Within r2SCAN+U, Ce3Th2O9 [Cm] is found to have a magnetization of 0.11 T and a DOS spin polarization at E_F of 100 %.

Within DFT-r2SCAN, BiCaSr2O6 [R-3] is found to have a magnetization of 0.077 T and a DOS spin polarization at E_F of -100 %.

Cr2NiSrO8 [R-3] was studied in r2SCAN+U, where its magnetization equals 0.16 T.

Measurements on CaIrO3 (Cmcm) find a saturation moment per atom of 0.008 μB (polycrystal, 5 K, SQUID magnetometry). Within DFT-r2SCAN, CaIrO3 [R-3c] is found to have a magnetization of 0.20 T and a DOS spin polarization at E_F of -97 %.

La2Ni3IrSn4 [P-4m2] was studied in DFT-r2SCAN, where its magnetization equals 0.044 T and its DOS spin polarization at E_F equals 10 %.

Co2Pt3 [I4/mmm] was studied in DFT-r2SCAN, where its magnetization equals 0.89 T and its DOS spin polarization at E_F equals -53 %.

Within r2SCAN+rVV10, PuUNa2Te4 [P2/m] is found to have a magnetization of 0.36 T and a DOS spin polarization at E_F of 100 %.

ZrPuN2Te [P2_1/m] was studied in DFT-r2SCAN, where its magnetization equals 0.48 T and its DOS spin polarization at E_F equals 99 %.

Within DFT-r2SCAN, IrRh2CaC [P4/mmm] is found to have a magnetization of 0.033 T and a DOS spin polarization at E_F of 0.0 %.

Pa2VO6 [Pnnm] was studied in DFT-r2SCAN, where its magnetization equals 0.26 T.

Within DFT-r2SCAN, CoCrP [Pnma] is found to have a magnetization of 0.48 T and a DOS spin polarization at E_F of 6 %.

Cu6KCl12 [R-3] was studied in r2SCAN+U+rVV10, where its magnetization equals 0.14 T and its DOS spin polarization at E_F equals -100 %.

Within r2SCAN+U+rVV10, CuAg4Cl7 [Cm] is found to have a magnetization of 0.064 T and a DOS spin polarization at E_F of -38 %.

Within r2SCAN+U+rVV10, Cr3TeI6Br [P3m1] is found to have a magnetization of 0.30 T.

Na3Ca(BO3)2 [P-3m1] was studied in DFT-r2SCAN, where its magnetization equals 0.076 T and its DOS spin polarization at E_F equals -100 %.

Zr2CrZn [P4/mmm] was studied in DFT-r2SCAN, where its magnetization equals 0.27 T and its DOS spin polarization at E_F equals -46 %.